First-principles data

crystal; symmetry; system; theory; remark; result; expt.
zinc-blende GaAs; F-43m; interstitial Rh, net spin 2 μB at charge +1 and 1 μB at charge 0; DD-r2SCAN; -; "ΔQ (+1/0) 4.06 amu^½ Å; maximum displacement of any atom between the q = +1 and q = 0 geometries 0.23 Å"; -
zinc blende BN; -; Si_B defect, net magnetization 1 μB (q = 0), 0 μB (q = -1); HISS; "one charge is never the lowest (negative U); such values missed their lab check"; "ΔE_rel at q = 0, initial geometry q = -1 3.28 eV; electron–phonon coupling strength (Huang–Rhys factor) in charge state 0, from the geometry of charge state -1 34; effective vibrational energy ħΩ of the charge 0 state along the 0/-1 configuration coordinate 94 meV; effective vibrational energy ħΩ of the charge -1 state along the 0/-1 configuration coordinate 95 meV; emission FWHM at 0 K for hole capture in charge state -1 0.95 eV"; -
clean a-Al2O3 surface; -; "etch step (*Cl)(*O)(*OH)2AlCl2 → the surface without it + AlCl3(g) (AlCl3 leaving; once the site has reacted with 3 HCl), at the Al that starts bonded to O at 1.87, O at 1.94, O at 1.99, Cl at 2.25, Cl at 2.35 and Cl at 2.43 Å, whose 1.94 Å bond breaks, whose 1.87 Å bond breaks, whose 1.99 Å bond breaks, 1.11 nm² cell"; r2SCAN+rVV10; "not checked against measurements; it's only for a move to another site; one patch of a glass that a learned potential made"; ΔE_r with products still adsorbed 0.22 eV; -
[V(C2H6O7P2)(H2O)4]⁺(aq); -; "octahedral, triplet, ligand bound by 2 phosphoryl O, protonated at alcohol O and phosphoryl O ×2; ligand, in any protonation state: 1-hydroxyethane-1,1-diphosphonate"; ωB97M-V/SMD//B3LYP-D4 with no outer waters; -; "smallest Wiberg bond order of the V–O–P bonds to the ligand 0.49; highest Wiberg bond order from V to the ligand's phosphoryl O 0.54; smallest V–O(water) Wiberg bond index (WBI) 0.33; largest V–water Wiberg bond order 0.35"; -
Ti(N(CH3)2)2Cl2 adsorbed on Si/Ti-terminated C54-TiSi2(131) (axes a < b < c); -; -; optB88-vdW//rev-vdW-DF2; the same calculation in rev-vdW-DF2 missed its lab check on binding energies; "ΔG_ads (harmonic approximation, 200 °C, 10 Pa) -1.60 eV; ΔG_ads (harmonic approximation, 300 °C, 10 Pa) -1.25 eV; ΔG_ads (harmonic approximation, 400 °C, 10 Pa) -0.90 eV"; -
Cu_n cluster (n = 2) on Si(100)-(2×1) precovered with one NH2 + H pair per dimer, all NH2 on a single side of the dimer row; -; no chemical reaction with the support; HSE06+D3(BJ)//r2SCAN+rVV10; "the same calculation in r2SCAN+rVV10 missed its lab check; may include a change of the surface itself; an atom lies within the surface; rests on an intact structure that is metastable against reacting with the surface; the program warned about an electronic state; the heaped form may be barely stable, or a saddle"; energy of the heaped or upright form relative to the flat-lying form 0.82 eV; -
gas-phase elimination of the CF3⁻ anion from Mn(CF3)(CO)4⁻ to leave Mn(CO)4; -; -; ωB97M-V//ωB97X-D3(BJ); "not checked against measurements; far from the other functionals; a ground state's spin is unsure"; dissociation energy at 0 K 3.46 eV; -
decomposition of MoN(CO)2* to Mo(CO)2* + N* on the Mo/N-terminated (001) surface of β-Mo2N; -; -; harmonic transition-state theory on optB88-vdW//rev-vdW-DF2; "the same calculation in rev-vdW-DF2 missed its lab check on barriers; the surface itself rearranges"; base-10 logarithm of the per-site reverse rate constant in s⁻¹ at 300 °C and unit coverages 2.7; -
an O vacancy near the interface of amorphous HfO2 on amorphous SiO2; -; 0.6 Å into the amorphous HfO2 from interface 2, total charge 0, reaction: the O vacancy + H2 → 2 H on its cations; HSE06 + transition-state theory with a kT/h prefactor; "one path at one site in one model; not checked against measurements"; "order of magnitude, log10(k/s⁻¹), of the forward rate with zero-point vibrational energy correction at 125 °C 7.1; order of magnitude, log10(k/s⁻¹), of the forward rate with zero-point vibrational energy correction at 400 °C 9.7; log10(k_rev/s⁻¹) with zero-point energy correction at 125 °C -14.0; log10(k_rev/s⁻¹) with zero-point energy correction at 400 °C -2.8"; -
O vacancy in amorphous In2O3 (in cells of 150 atoms); -; mean over sites, Fermi level at the conduction band minimum, against ½O2; HSE06 (relaxed in HSE06); "a learned potential made the glass; not checked against measurements"; E_form, charge state +2 1.33 eV; -
CoAl; Pm-3m; under a constant hydrostatic tension of 2 GPa; RPBE; -; lattice constant a 2.885 Å; CoAl (Pm-3m) at ambient pressure: a = 2.86 Å
(001) face of monoclinic HfO2, reconstructed while bare and then modified by replacing O with 2 Br at 0.9 per nm²; -; recoil ejection of HfBr from the surface, kick along the outward normal to the group HfBr as a whole with ligands that it shared with its neighbours, which has 4 Hf-O and 1 Hf-Br bonds to the surface and whose Hf lies 1.93 Å below the highest atom, 1.06 nm² cell at 0 K, one trajectory after a recoil of 22.05 eV, the departing fragment being the kicked atoms with any ligands that hung on them, less any that have broken away; r2SCAN molecular dynamics; -; "vertical rise of the escaping fragment at 14.1 fs 0.56 Å; vertical rise of the escaping fragment at 27.67 fs 1.07 Å; vertical rise of the escaping fragment at 41.62 fs 1.55 Å; vertical rise of the escaping fragment at 58.37 fs 2.07 Å; vertical rise of the escaping fragment at 74.09 fs 2.50 Å; vertical rise of the escaping fragment at 94.82 fs 3.01 Å"; -
amorphous In-Zn-O with In:Zn = 5:1; -; "O atom (bonded to 4 In; 3.45 Å from the defect) at an O vacancy holding two H (charge 0; as two H on metals; the missing O was bonded to 3 In; nearest metals In at 2.0 Å, In at 2.3 Å, In at 2.5 Å, Zn at 2.9 Å and In at 3.4 Å)"; LAK on r2SCAN geometries; "such values missed their lab check; a learned potential made the glass"; ¹⁷O C_Q 1.65 MHz; -
Si2N2O; -; recoiling Si atom, sinoite structure, axes c < b < a, bonded to 3 N and 1 O, 200-atom cell at 0 K, kicked about 3° off [010], 31° from pointing at a bonded neighbour, on a line that passes 0.9 Å from the N atom 1.5 Å ahead, one trajectory after a recoil of 51.4 eV; RPBE on r2SCAN geometries; not checked against measurements; maximum potential energy along the trajectory relative to the perfect crystal 36.46 eV; -
Al7BN8; Cm; Sc_B defect, alloy with an ordered atomic arrangement; HSE06 hybrid DFT; this charge state isn't settled; "Sc–N nearest-neighbour bond length for charge 0 2.06 Å; displacement of Sc from the lattice site in charge state 0 0.17 Å; Sc–N nearest-neighbour bond length for charge -2 2.05 Å; displacement of Sc from the lattice site in charge state -2 0.16 Å"; -
α-quartz SiO2; -; Al_Si-V_O associate, N↑ − N↓ equivalent to 0 μB at q = +1 and 1 μB at q = 0, higher-lying local minimum at q = 0; r2SCAN meta-GGA; "one charge is never the lowest (negative U); one vibration describes it poorly; from an extrapolated curve; such values missed their lab check"; electron–phonon coupling strength (Huang–Rhys factor) in charge state 0, from the geometry of charge state +1 45; -
TiN(100), clean surface; -; band of the symmetric C-H stretch of CH3 bonded to Si (3 modes per cell) at the reacting site after the step SiMe3Cl → SiMe3* + Cl*, lateral cell size 1.2 nm²; DFT (PBEsol); the product may have lower forms; average interatomic distance in the bonds that stretch 1.110 Å; -
Cu(P(CH3)3)Cp adsorbed on Al/Cu-terminated θ-CuAl2(101); -; -; detailed balance with unit sticking on optB88-vdW//rev-vdW-DF2; "the same calculation in rev-vdW-DF2 missed its lab check on binding energies; a bond is so stretched that an adsorbate may be little more than its pieces; some starts fell apart, so it may be short-lived"; "log10 of the desorption rate constant in s⁻¹ at 200 °C -1.5; log10 of the desorption rate constant in s⁻¹ at 300 °C 1.8; log10 of the desorption rate constant in s⁻¹ at 400 °C 4.1"; -
luzonite-type Ga0.75Al0.25As; -; Nb_Al defect, alloy with an ordered atomic arrangement; DD-RSH-CAM; a charge may not be stable; highest stable defect charge state 2 e; -
ScCl3(ads) on (Al,Sc)-terminated Al3Sc(111) with CH3CH(CH2)CH3(ads) already present at 3.4 nm⁻²; -; simulation cell of 1.16 nm² in the surface plane; RPBE//rev-vdW-DF2; "the same calculation in rev-vdW-DF2 missed its lab check on clean surfaces; the layer rearranges into a higher form than its reference, and a lower one may exist"; "ΔE_ads (negative for stable adsorption) 0.96 eV; ΔΔE_ads vs. clean surface (positive = weaker binding) 2.77 eV"; -
RhSi; Pnma; vacancy-assisted Ga migration, Si sublattice, paired with V_Si, lattice parameters b < a < c; optB86b-vdW on r2SCAN geometries; the same calculation in r2SCAN missed its lab check; activation energy for diffusion with a frozen-in vacancy concentration 0.80 eV; -
otherwise hydrogen-covered InN(0001) surface; -; reaction GaCl(g) + NH2* → NH(GaHCl)* (insertion in a surface bond) at a surface In atom, H adatoms at 0.75 per surface atom, one of them on an adjacent In, 1.30 nm² cell; r2SCAN+rVV10; "other bonds change too; the surface rearranged as it relaxed"; "d(Ga–N) at the TS (bond formed) 1.94 Å; d(Ga–H) at the TS (bond formed) 1.62 Å; d(N–H) at the TS (bond cleaved) 1.65 Å; lower bound on the imaginary frequency of the transition state 1305 cm⁻¹"; -
H12Si108 model of a-Si:H with 10% H; -; reaction Si-Si + HCl → Si-Cl + H-Si of one molecule with one Si-Si bond, at one representative 2.41 Å bond, attacked Si coordinated to 4 Si, leaving Si coordinated to 4 Si at 90°, 107° and 118° to that bond; PBE0-D3(BJ) on r2SCAN+rVV10 geometries; "the same calculation in r2SCAN+rVV10 missed its lab check on reaction energies; a learned potential made the glass; some cells of the glass have a lower form"; reaction energy relative to the gas-phase molecule and the pristine glass (negative = exothermic) -0.76 eV; -
the aqueous cleavage of the Si-H bond of Si(SiH3)(OH)2-H (a cluster model of silicon) by water (helped by NH3); -; 3 further explicit waters, etchant at 1 mol/L, associative path; ωB97M-V/SMD//B3LYP-D4; this method missed its lab check; "gas-phase electronic component of the free-energy barrier at 25 °C -0.8 kJ mol⁻¹; implicit solvation term in ΔG‡ (25 °C) 14.5 kJ mol⁻¹; zero-point correction to the Gibbs free energy barrier at 25 °C -0.5 kJ mol⁻¹; thermal enthalpy contribution to the Gibbs free energy of activation at 25 °C -3.0 kJ mol⁻¹; -TΔS term in the Gibbs free energy barrier at 25 °C 59.0 kJ mol⁻¹"; -